When Ge₃Si₃N₈ (space group No. 166) (ε_biax = +1% in the (0001) plane) is calculated with PBE, the electron band mass is 0.33 m_0.

When a nanosheet of SnO (uniaxial strain εyy = +4%, y in-plane and ⊥ shortest lattice vector) is calculated with HSE06@PBE, the valence band maximum below the vacuum level is 6.0 eV.

When Hg₅Se₄Te (space group No. 119) (+1% [100] uniaxial strain) is calculated with Stillinger-Weber (force field), the E_strained − E_unstrained is 0.423 meV per atom and the tension-positive uniaxial stress is 0.468 GPa.

When zinc blende GaSb is calculated with r²SCAN, the a is 6.133 Å, the theoretical density is 5.513 g/cm^3 and the mean nearest-neighbor separation is 2.656 Å. In experiments on it, a = 6.09 Å (single crystal, 300 K) and the density is 5.6 g/cm³ (zincblende, 300 K).

When W₂MoSi₄Ge₂ (space group No. 5) (ε_biax = -2.4% in the (001) plane) is calculated with PBE, the longest W–neighbour distance in the first coordination sphere is 2.674 Å and the strain perpendicular to the (001) plane is 1.731 %.

When BaSrZrTiO₆ (space group No. 25) (-0.75% [001] uniaxial strain) is calculated with PBE, the atomic volume is 14 Å3/atom.

We ran LDA on BaAu₂Se₄ (space group No. 88) and found that its formation enthalpy is -0.6 eV per atom.

We ran PBEsol0 on 2H-WSe₂ (P = 2 GPa) and found that its calculated min. direct gap is 2.934 eV. Experimentally, WSe2 (P63/mmc) at ambient pressure has a smallest direct gap of 1.62 eV (spectroscopic ellipsometry).